Simulation summary

With HSEsol, we obtain for TiO2 (space group No. 180) a calculated min. direct gap of 4.922 eV. As measured, TiO2 (anatase, I41/amd) has a smallest direct gap of 3.5 eV.
With LDA, we obtain for Cr (space group Fm-3m) a volume per atom of 11 Å³/atom. When it is measured, the volume is 12.46 Å³/atom (diffraction).
Calculations on TiNbSr2O6 (space group No. 123) (-1% strain applied along the [001] axis) with PBE yield an a-axis length of 4.012 angstrom, a c of 7.930 angstrom, a crystallographic density D_x of 5.361 g/cc, a mean nearest-neighbour (NN) spacing of 2.139 angstrom, a shortest Ti nearest-neighbour distance of 1.969 angstrom and a maximum first-shell bond length around titanium of 2.006 angstrom.
With MACE-MPA-0 (machine-learned potential), we obtain for ScYO3 (space group No. 221) an E − E(R-3c) of 383.9 meV/atom.
Calculations on NbBiPb2O6 (space group No. 38) (-2% (010) biaxial strain) with r2SCAN yield a maximum first-shell bond length around niobium of 1.906 angstrom and a lattice strain Δd/d_0 of the (010) planes of 1.888 %.
Calculations on Pt5Th (space group No. 191) with LDA yield an electronic density of states near the Fermi level (within about 0.2 eV) of 0.756 states/eV per atom.
Calculations on Sn4In2CuAu (space group No. 164) (-0.8% (10-10) biaxial strain) with r2SCAN yield a volume per atom of 25 Å³/atom.
With r²SCAN+D3(BJ), we obtain for ZnSn2CuO4 (space group No. 99) (at a pressure of 2 GPa) an a-axis length of 3.792 angstrom, a c of 7.568 angstrom, a crystallographic density D_x of 6.568 g/cc, a mean nearest-neighbour (NN) spacing of 2.028 angstrom, a shortest O nearest-neighbour distance of 1.927 angstrom and a maximum first-shell bond length around oxygen of 2.179 angstrom.